Computed values

rhombohedral RuPt2AgIr4 [R-3m, No. 166] by DFT (r2SCAN) -> formation energy 0.5 eV per atom
Si6C5Sn [P3m1] by hybrid DFT (HSE06) (remark: doubtful: it includes the strain energy of another functional's geometry) -> formation energy 0.5 eV per atom
Mg3ZnCd2S4Se2 [P1] by PET-OMAD-S (machine-learned potential) -> formation energy -1.0 eV per atom
triclinic C7H3ClN2O2 [P-1, No. 2], at 4.5 GPa by r²SCAN+D3(BJ)-ATM -> volume 10 Å³ per atom [experimental value: C7H3ClN2O2 (P-1) at ambient pressure: volume = 12.91 Å³/atom (294 K, diffraction)]
trigonal NaLi2LaBi2 [P-3m1, No. 164] by optB86b-vdW (remark: doubtful: the gap is so narrow that the bands may be inverted) -> hole mass (harmonic mean over directions) 0.278 m_e
C8H9NOS [P-1], at 1.5 GPa by HSE06+D3 -> longest distance from S to its first shell of neighbours 1.662 Å, change in volume -9.911 %
rhombohedral ScSb3Se6 [R-3m, No. 166], +1% (0001) biaxial strain, out-of-plane dimension fixed by rev-vdW-DF2 -> energy relative to the unstrained cell 1.706 meV/atom, mean in-plane stress, positive in tension 1.063 GPa
Pu3Ga [P4mm] by hybrid DFT (HSE06) -> density of states within about 0.4 eV of the Fermi level 0.682 states/eV per atom, largest spin moment on one atom 4.275 μB
Cu2HgSnS4 [I-42m], at 8 GPa by evGW@r²SCAN -> calculated smallest direct gap 0.259 eV, median energy of the optical transitions 4.070 eV [experimental value: Cu2HgSnS4 (I-42m) at ambient pressure: optical gap = 0.9 eV (at an unstated temperature)]
orthorhombic Ta4Mo3Ir [Pmmm, No. 47] by DFT (PBEsol) (remark: without LO-TO splitting) -> highest zone-center phonon frequency 247 cm⁻¹
monoclinic Rh3Ni4 [C2/m, No. 12] by DFT (r2SCAN) -> density of states within about 0.2 eV of the Fermi level 1.698 states/eV per atom
Pt3Co2 [Cmmm] by DFT (r2SCAN) -> formation energy -0.1 eV per atom
tetragonal B7NP6 [I-4m2, No. 119], +1.5% biaxial strain parallel to (001) by GFN1-xTB (tight binding) -> calculated smallest direct gap 1.975 eV
tetragonal YGaSnSi [P4/mmm, No. 123] by r²SCAN+D3(BJ)-ATM -> volume 21 Å³ per atom
trigonal ZnSe [P-3m1, No. 164] by r²SCAN+rVV10 -> calculated band gap 1.9 eV [experimental value: ZnSe (phase not stated): band gap = 2.7 eV (300 K, direct; zincblende and wurtzite not distinguished)]
tetragonal HfTi2Zn3 [P4/mmm, No. 123] by hybrid DFT (HSE06) -> shear modulus (Hill average) 57.25 GPa, Young's modulus (Hill average) 148.0 GPa, elastic constant C11 149.9 GPa, elastic constant C12 100.5 GPa, elastic constant C13 104.3 GPa, elastic constant C33 152.7 GPa